Computed values

1. OsO2F4 in P61, (0001) plane strained biaxially by +1.5%: HSE06+D3(BJ) CBM effective mass 4.67 mₑ
2. MgHg4S4Te in I-4m2: DFT (PBEsol) volume 26.5 Å^3/atom
3. chlorine in Cmce, under 3 GPa: HSE06+D3 (remark: without LO-TO splitting) highest phonon wavenumber at q = 0 (without LO–TO splitting) 551 cm^-1 [observed: Cl (Cmce) at ambient pressure: highest zone-centre phonon 539 cm⁻¹ (Raman spectroscopy)]
4. In3Cu2Co2Sb3 in P3m1: HSE06 hybrid DFT theoretical energy band gap 0.00 eV
5. iridium trioxide in R-3c, (11-20) plane strained biaxially by -2%: MACE-MPA-0 (machine-learned potential) strain energy per atom 6.937 meV/atom, average in-plane stress (tensile positive) -5.038 GPa
6. C3H5NTe2 in P-1, under 1 GPa: r2SCAN+D3(BJ) volume 13.8 Å^3/atom
7. Pt4GeTe5 in R-3m: DFT (PBEsol) wavenumber of the lowest-lying optical phonon at the Brillouin zone centre (negative if imaginary) 44.84 cm^-1
8. UTl3 in Pm-3m: r2SCAN meta-GGA theoretical energy band gap 0.00 eV [observed: band gap 0 eV (AuCu3 type, metallic, no gap)]
9. In5AlP3Sb3 in Amm2, uniaxial strain ε = +1.6% along [010]: r2SCAN meta-GGA a 17.94 angstrom, b-axis lattice constant 5.730 angstrom, length of lattice vector c 5.713 angstrom, mass per unit volume 5.991 g/cm3, mean nearest-neighbor separation 2.710 angstrom, shortest P–neighbor distance in the first coordination shell 2.564 angstrom
10. CrCo3 in Pm-3m: LAK volume 10.7 Å^3/atom
11. PbZn4Te5 in I4/mmm: DFT (PBEsol) theoretical energy band gap 0.00 eV
12. Ti3Pt3Si2Ge in P-6: rSCAN (remark: doubtful: it includes the strain energy of another functional's geometry) ΔE_f -0.96 eV atom⁻¹
13. nickel orthosilicate spinel: HSE06 hybrid DFT theoretical energy band gap 4.61 eV
14. TaW3Se8 in Pmm2, -1.6% biaxial strain in the (010) plane: rev-vdW-DF2 volume 20.4 Å^3/atom
15. Pb3Cu2SSe4 in R3m: r2SCAN meta-GGA ΔE_f -0.35 eV atom⁻¹
16. Mn3Al3SiGe2 in Aem2: PBEsol+DMFT largest long-lived d-shell local moment in the paramagnetic state 0.101 μB, maximum instantaneous local moment of a d shell 1.809 μB
17. PtCo3Ni in R3m, uniaxial strain ε = -0.75% along [010]: HSE06 hybrid DFT net magnetization 1.45 μ_B/atom
18. Nb15Cr in Cmmm: MACE-MPA-0 (machine-learned potential) volume 17.8 Å^3/atom
19. ZrCr2B4 in Immm: PBEsol+DMFT largest long-lived d-shell local moment in the paramagnetic state 0.604 μB, maximum instantaneous local moment of a d shell 2.014 μB, mass enhancement factor 1.510
20. Pb4H8N2S2 in C2/c: rVV10 (remark: without LO-TO splitting) highest phonon wavenumber at q = 0 (without LO–TO splitting) 3245 cm^-1
21. Ga4PBi3 in P-43m, constrained to the Ga4AsBi3 lattice: HSE06 hybrid DFT theoretical energy band gap 0.00 eV
22. SrCF in C2/m: DFT (PBEsol) Debye temperature derived from elastic moduli 256.6 K
23. potassium hexafluorotechnetate(IV) in P-3m1, constrained to the Ag2TcF6 lattice: r2SCAN-L (remark: doubtful: the average over energy may be far from the value at the Fermi level itself, and can even change the other way) DOS near E_F (about ±0.2 eV) 1.661 states/eV per atom
24. LiZrPdTl in P-43m: MACE-MPA-0 (machine-learned potential) shear modulus (VRH average) 30.09 GPa, Hill-averaged Young's modulus 80.04 GPa, elastic tensor component C11 96.06 GPa, elastic tensor component C12 69.70 GPa, elastic tensor component C44 51.76 GPa, Poisson's ratio from the Hill-averaged bulk and shear moduli 0.330
25. Ru2CoPt4Cu in P4/mmm, (001) plane strained biaxially by -0.5%: r2SCAN meta-GGA (remark: doubtful) volume 14.1 Å^3/atom
26. GePBr in P63mc: r2SCAN+D3(BJ) volume 23.2 Å^3/atom
27. SiCl2F3I in Cmce: HSE06+D3 (remark: doubtful: it relaxed to a cell whose proportions differ from the given one's by over 8%) CBM effective mass 1.50 mₑ
28. Ir12Co2Ni in I4/m, (001) plane strained biaxially by -0.8%: DFT (PBEsol) a 5.917 angstrom, length of lattice vector c 11.39 angstrom, mass per unit volume 20.68 g/cm3, mean nearest-neighbor separation 2.634 angstrom, shortest Ir–neighbor distance in the first coordination shell 2.632 angstrom, distance from Ir to its farthest first-shell neighbor 2.689 angstrom
29. Cu4Ni in I4/mmm: PET-OMat-S (machine-learned potential) shear modulus (VRH average) 57.27 GPa, Hill-averaged Young's modulus 153.0 GPa, elastic tensor component C11 247.0 GPa, elastic tensor component C12 78.79 GPa, elastic tensor component C13 138.2 GPa, elastic tensor component C33 191.1 GPa
30. Hf5Os4Co in P4/mmm, -1.5% biaxial strain in the (001) plane: SevenNet-l3i5 (machine-learned potential) strain energy per atom 4.354 meV/atom, average in-plane stress (tensile positive) -2.762 GPa
31. Ba2CoZnN in P4/mmm: r2SCAN meta-GGA elastic tensor component C33 226.4 GPa, elastic tensor component C44 22.11 GPa, Poisson's ratio from the Hill-averaged bulk and shear moduli 0.282, speed of sound (longitudinal, polycrystalline) 4.081 km/s, transverse acoustic velocity v_T in polycrystalline form 2.250 km/s, Debye temperature derived from elastic moduli 260.1 K
32. YFeSi in Pnma: DFT (PBEsol) volume 16.0 Å^3/atom